DFT results

Within DFT-r2SCAN, Ta2NbC3 (Immm) (remark: doubtful: it includes the strain energy of another functional's geometry) is found to have an E_f of -0.68 eV atom⁻¹.
MoNi (P4/mmm) was studied in DFT-PBEsol, where its E_f equals -0.01 eV atom⁻¹.
Within Stillinger-Weber (force field), the (110) surface of zinc-blende ZnSe (F-43m) (13.9 Å film) is found to have a γ_surf of 0.95 J/m^2. As measured, it has a surface energy of 0.6 J/m² ((110) face, fracture energy, fracture experiments).
Within MACE-MPA-0 (machine-learned potential), the A-type Sc2O3(0001) surface (film thickness 5.5 Å) is found to have a γ_surf of 0.56 J/m^2.
Al5PAs3Sb (R3m) was studied in DFT-PBE, where its frequency of the lowest Γ-point optical mode (negative values denote imaginary frequencies) equals 44.56 cm-1.
the B31 NiSi(001) surface (film thickness 5.6 Å) was studied in DFT-r2SCAN, where its DOS near E_F (about ±0.2 eV) equals 0.639 states/eV per atom.
Within SevenNet-0 (machine-learned potential), CaAl2SnO6 (R-3) is found to have a bulk elastic modulus of 114 GPa.
Within PET-OMat-S (machine-learned potential), CdHgSeTe (P3m1) (remark: without LO-TO splitting) is found to have a highest phonon wavenumber at q = 0 (without LO–TO splitting) of 161 cm-1.
Within PBE+D3(BJ), the Al2NP(11-20) surface (R3m) (film thickness 5.2 Å) is found to have an EA of 4.36 eV.
ordered SnSe1.25S0.75 (Cm) was studied in PET-MAD-S 1.6+D3(BJ) (machine-learned potential), where its atomic volume equals 24.9 Å³/atom.
Within SevenNet-l3i5 (machine-learned potential), N at the O position in cuprite (Cu2O) (sublattice concentration 1/8) is found to have a ΔE_sub of 2.75 eV.
Within r2SCAN+rVV10, the ordered W0.5Mo0.5N(11-20) surface (P-6m2) (film thickness 7.1 Å) (remark: doubtful: it includes the strain energy of another functional's geometry) is found to have a γ_surf of 2.40 J/m^2.
Within DFT-PBE, the ScP(11-20) surface (P6_3/mmc) (film thickness 9.2 Å) (remark: doubtful: it includes the strain energy of another functional's geometry) is found to have a γ_surf of 1.53 J/m^2.
Within MACE-MPA-0 (machine-learned potential), the NiAs-type NiSe(10-10) surface (film thickness 9.4 Å) is found to have a γ_surf of 0.46 J/m^2.
Within DFT-PBEsol, ZnSO4 (I-4) (remark: doubtful: it includes the strain energy of another functional's geometry) is found to have an E_f of -1.52 eV atom⁻¹. Experiment gives ZnSO4 (Pnma) a formation enthalpy of -983 kJ/mol (powder, standard thermochemical table).
Within rSCAN, a (001)-oriented surface of lautite (CuAsS) (film thickness 8.1 Å) is found to have a DOS near E_F (about ±0.2 eV) of 0.524 states/eV per atom.
Neutral interstitial H in TiNbAl6 (C2/m) (24-atom host supercell) was studied in DFT (LDA), where its DOS near E_F (about ±0.4 eV) equals 0.265 states/eV per atom.
Within DFT-r2SCAN, Nb3W (Fm-3m) is found to have an atomic volume of 17.5 Å³/atom.
the In2Ga2AlP5(010) surface (Imm2) (film thickness 4.0 Å) was studied in optB88-vdW, where its EA equals 3.74 eV.
Sn substituting for Al (site 2 of 2) in GaAl2N3 (P3m1) (1 in 8) was studied in DFT-PBEsol (remark: doubtful), where its net magnetic moment of the simulation cell (spin only) equals 0.475 μ_B and its largest atomic spin magnetic moment equals 0.049 μ_B.
NiFe (P4/mmm) was studied in MEAM (force field), where its atomic volume equals 11.4 Å³/atom.
Fe2Ni3Zn (Pmmm) was studied in DFT-PBEsol, where its cell parameter a equals 2.508 Å, its length of lattice vector b equals 3.491 Å and its unit-cell parameter c equals 7.522 Å.
Within HSE06@PBE, the rutile HfO2(001) surface (film thickness 11.3 Å) is found to have a theoretical electronic band gap of 5.08 eV. When bulk HfO2 (monoclinic, P21/c) is measured, the band gap is 6.0 eV (approximate).
Within DFT-HSE06, a 2D sheet of GeSb2STe3 (R3m) (1 monolayer) is found to have a theoretical minimum direct energy gap of 0.729 eV.
Within rSCAN, the WN2(11-20) surface (P6_3/mmc) (film thickness 8.8 Å) (remark: doubtful: it includes the strain energy of another functional's geometry) is found to have a γ_surf of 3.67 J/m^2.
Within DFT-PBEsol, a neutral P interstitial in WP (P-6m2) (36-atom host supercell) is found to have a DOS near E_F (about ±0.4 eV) of 0.410 states/eV per atom.
Within DFT-PBEsol, the body-centered cubic Ta(001) surface (film thickness 8.3 Å) is found to have a DOS near E_F (about ±0.2 eV) of 0.830 states/eV per atom.
Within r2SCAN+rVV10, the HfCoSi(110) surface (F-43m) (film thickness 8.2 Å) is found to have a DOS near E_F (about ±0.2 eV) of 0.678 states/eV per atom and a largest atomic spin magnetic moment of 0.001 μ_B.
the B1 BaS(110) surface (film thickness 9.1 Å) was studied in BLYP+D3(BJ), where its EA equals 0.82 eV. Experimentally, BaS (cubic, Fm-3m) has an electron affinity of 0.84 eV (800 K).
Within PBE+D3(BJ), a 2D sheet of NiBr2 (R-3m) (3 ML) is found to have an EA of 5.26 eV.
Within PET-OMAD-S (machine-learned potential), a neutral Si antisite on the Ir site in MgIr2Si (Fm-3m) (32-atom supercell, elemental reference states) is found to have a defect formation energy of 2.21 eV.
Within r2SCAN+D3(BJ), Hf3Zr2S5Te5 (P3m1) (remark: doubtful) is found to have a DOS near E_F (about ±0.4 eV) of 0.166 states/eV per atom.